Ba4Pt2ZnCuSb4 (space group Imm2), uniaxially strained by -1% along [001] by DFT (PBEsol) (remark: without LO-TO splitting) → highest optical phonon frequency at Γ 190 cm-1
ZnPdPtSi2 (space group C2) by PET-OMat-S (machine-learned potential) → largest normal-mode wavenumber at the simulation cell's Brillouin-zone center 408.7 cm-1, energy of mixing ΔE_mix (reference states: ZnPt2Si2 and ZnPd2Si2, both in space group C2/m) -8.581 meV per atom
Sc6CuAuIn4 (space group I4/mmm), biaxially strained by +3% in the (001) plane by MACE-MPA-0 (machine-learned potential) → volume 21.6 Å³/atom
NaPbIrH6 (space group P3m1) by PET-OMAD-S (machine-learned potential) → min. optical phonon freq. at Γ (imag. as negative) 71.23 cm-1
ScIr2Ga (space group Fm-3m), biaxially strained by +1% in the (110) plane by r2SCAN meta-GGA → calculated density 13.65 g/cm^3, average distance from each atom to its closest neighbor 2.684 angstrom, shortest Ir–X distance (X in the first shell) 2.683 angstrom, longest Ir–neighbour distance in the first coordination sphere 2.721 angstrom, out-of-plane strain normal to (110) -0.781 %
Hg4Zn3Se2Te5 (space group R3m) by GAM → volume 34.1 Å³/atom
HfAu5Al4 (space group P4/mmm) by r2SCAN meta-GGA → theoretical E_gap 0.00 eV
SrCu5 (space group F-43m) by MACE-MPA-0 (machine-learned potential) → volume 15.9 Å³/atom [experiment: SrCu5 (P6/mmm): volume = 16.21 Å³/atom (diffraction)]
PdCuSc2 (space group Fm-3m), in the PdCuAl2 lattice by sX-LDA → D(E) averaged from about 0.2 eV below to about 0.2 eV above E_F 0.518 states/eV per atom, Fermi-surface average of v_F 5.991 10⁵ m/s
SrCa4CdSe6 (space group C2/m), biaxially strained by -2.4% in the (010) plane by r2SCAN0 → theoretical direct band gap 3.966 eV
SnGeSi4 (space group I-4m2), +1.2% shear deformation between [110] and [001] by r2SCAN meta-GGA → average distance from each atom to its closest neighbor 2.413 angstrom, shortest Sn–X distance (X in the first shell) 2.550 angstrom, longest Sn–neighbour distance in the first coordination sphere 2.559 angstrom
ZrSn3Se8 (space group P2/m), in the VSn3Se8 lattice by rVV10 (remark: without LO-TO splitting) → highest optical phonon frequency at Γ 234 cm-1
1T-NbSe2 (space group P-3m1), +0.75% uniaxial strain along [1-100] by HSE06+D3(BJ) (remark: without LO-TO splitting) → highest optical phonon frequency at Γ 334 cm-1
Cd4S2SeTe (space group I-42m) by Stillinger-Weber (force field) → min. optical phonon freq. at Γ (imag. as negative) 103.6 cm-1
HfTa2W3 (space group Amm2) by TM → D(E) averaged from about 0.2 eV below to about 0.2 eV above E_F 0.874 states/eV per atom
HfFeIrIn (space group F-43m), +1.2% biaxial strain in the (110) plane by DFT (PBEsol) (remark: without LO-TO splitting) → highest optical phonon frequency at Γ 215 cm-1